First-principles data

Within PET-OMat-S (machine-learned potential), CoNi3S4 [P-43m] is found to have a wavenumber of the lowest-lying optical phonon at the Brillouin zone centre (negative if imaginary) of 102.1 cm⁻¹.
FeCoPt [Pnma] (lattice parameters set to FeCoNi values) was studied in HSE, where its net magnetization equals 1.80 μ_B/atom.
Within r²SCAN, Mn2CrTiS6 [R3] (remark: not the ground state) is found to have a crystallographic density D_x of 3.706 g/cc, an average nearest-neighbor distance of 2.416 Å, a unit cell dimension a of 6.128 Å, a lattice constant c of 16.62 Å and an average Ti-site bond length (6 nearest neighbors) of 2.448 Å.
Sb2S3 [P21/m] was studied in SOGGA11, where its onset of the high-absorption region (α ≥ 10/μm) equals 1.389 eV, its 589 nm reflectivity equals 50.30 %, its 589 nm refractive index equals 4.655, its extinction coefficient k at 589 nm equals 2.343, its 193 nm refractive index equals 1.415 and its extinction coefficient k at 193 nm equals 1.909. Experiment gives Sb2S3 (amorphous) a refractive index of 3.148 (at 633 nm, ellipsometry).
C7H11NO5 [P-1] was studied in HSE06+D3(BJ), where its volume per atom equals 8.8 A^3/atom. Experimentally, it has a volume of 9.05 Å³/atom (295 K, diffraction).
FeCo3Si2 [Cm] (Cm ordering, 38% unlike pairs) was studied in r²SCAN (remark: doubtful: the cell isn't fully relaxed), where its volume per atom equals 10.7 A^3/atom.
Within SevenNet-0 (machine-learned potential), NaHoO2 [R-3m] is found to have a volume per atom of 14.1 A^3/atom.
N [Cmcm] (pressurized to 3 GPa) was studied in G0W0+BSE, where its lowest direct exciton binding energy equals 5.002 eV, its lowest bright exciton energy equals 11.55 eV and its n_BSE(589 nm) equals 1.401. As measured, N2 (solid) at ambient pressure has a refractive index of 1.22 (at 488 nm, 60 K).
Within GGA-PBEsol, ordered Hf0.75Zr0.25O2 [P-4m2] (-1% (110) biaxial strain) is found to have a calculated band gap of 4.28 eV.
HgZnSeTe [Pmn21] (+0.5% strain applied along the [100] axis) was studied in r²SCAN, where its maximum first-shell bond length around mercury equals 2.815 Å and its average lateral strain equals -0.160 %.
Within WC, AuPAs [P213] is found to have a calculated band gap of 0.00 eV.
Within HSEsol, CaZn2O3 [Immm] is found to have a calculated lowest direct bandgap of 3.697 eV, a harmonic average of the effective mass of holes over crystal directions of 1.054 m_e, a Hill shear modulus of 59.85 GPa, a Hill-averaged Young's modulus of 157.9 GPa, a ν_H of 0.320 and an aggregate compressional wave velocity V_P of 6.463 km s⁻¹.
LaCu2Ga [P63/mmc] was studied in LAK, where its density of states N(E) averaged over approximately E_F ± 0.2 eV equals 0.760 states/eV per atom.
Li3N [Cmcm] was studied in r²SCAN, where its ΔH_f equals -0.49 eV per atom. In experiments on Li3N (P6/mmm), the formation enthalpy is -164.56 kJ/mol, or -0.42639 eV/atom (298 K).
Sc6WO12 [R-3] (+2.4% (0001) biaxial strain) was studied in DSH, where its calculated lowest direct bandgap equals 5.519 eV.
Y2TiMoCSi2 [Cm] was studied in HSE, where its volume per atom equals 17.7 A^3/atom.
Within r²SCAN, KMg4Bi3 [P4/mmm] is found to have a unit cell dimension a of 4.763 Å, a lattice constant c of 11.27 Å, a crystallographic density D_x of 4.958 g/cc and an average nearest-neighbor distance of 3.046 Å.
Within GGA-PBEsol, MgV2O5 [Cmcm] (pressurized to 12 GPa) (remark: doubtful) is found to have an effective mass of electrons of 1.32 m_e.
ScTa2Ga4 [I4/mmm] (+1.5% biaxial strain in the (001) plane) was studied in LDA+SOC, where its density of states N(E) averaged over approximately E_F ± 0.2 eV equals 0.407 states/eV per atom, its elastic strain energy equals 6.997 meV per atom and its mean in-plane stress σ_∥ (positive = tensile) equals 4.397 GPa.
Co2WGe3 [P-4m2] (lattice parameters set to Co2WSi3 values) was studied in r²SCAN, where its stiffness matrix element C33 equals 424.5 GPa, its stiffness matrix element C44 equals 58.52 GPa, its ν_H equals 0.354, its aggregate compressional wave velocity V_P equals 5.983 km s⁻¹, its aggregate shear-wave velocity V_S equals 2.843 km s⁻¹ and its Debye temperature from elastic constants equals 400.9 K.
Na2AuGaF6 [C2/m] (+0.5% (100) biaxial strain) was studied in GGA-PBEsol, where its effective mass of electrons equals 0.83 m_e.
Cu3BrI2 [Imm2] was studied in TASK, where its effective mass of electrons equals 0.23 m_e.
Within GGA-PBEsol, Hf3IrPdIn3 [P-6] (+1% biaxial strain in the (11-20) plane) (remark: doubtful) is found to have an elastic strain energy of 2.429 meV per atom.
Within GGA-PBEsol, B19 VPt [Pmma] (pressurized to 10 GPa) is found to have a density of states N(E) averaged over approximately E_F ± 0.2 eV of 0.928 states/eV per atom and a ⟨v_F⟩ of 3.300 10⁵ m/s.
Within TASK, Rb2PbCd2Se4 [C2/m] (pressurized to 2 GPa) is found to have an onset of the high-absorption region (α ≥ 10/μm) of 3.675 eV, a 589 nm reflectivity of 16.99 %, a 589 nm refractive index of 2.403, an extinction coefficient k at 589 nm of 0.000, a 193 nm refractive index of 1.486 and an extinction coefficient k at 193 nm of 1.384.
Within PET-OMat-S (machine-learned potential), Co3Ni [P4/mmm] is found to have a bulk elastic modulus of 172 GPa.
PtCuPTe2 [Cmc21] (+2% (100) biaxial strain) was studied in GGA-PBEsol, where its density of states N(E) averaged over approximately E_F ± 0.2 eV equals 0.276 states/eV per atom, its elastic strain energy equals 8.139 meV per atom and its mean in-plane stress σ_∥ (positive = tensile) equals 3.011 GPa.
Within BEEF-vdW, Sr2HgAsSb [Cmc21] is found to have a volume per atom of 32.6 A^3/atom.
Ba2TaO4 [I4/mmm] was studied in GGA-PBEsol, where its density of states N(E) averaged over approximately E_F ± 0.2 eV equals 0.302 states/eV per atom.
CsMgF3 [Pm-3m] (started as I4/mcm) was studied in DFT-LDA, where its energy relative to the Pm-3m phase equals -0.02 meV per atom.
NbCr4Mo2 [R-3m] was studied in SG4, where its density of states N(E) averaged over approximately E_F ± 0.2 eV equals 0.635 states/eV per atom.
CoRuSb2 [P21/m] was studied in GGA-PBEsol, where its ΔH_f equals -0.17 eV per atom.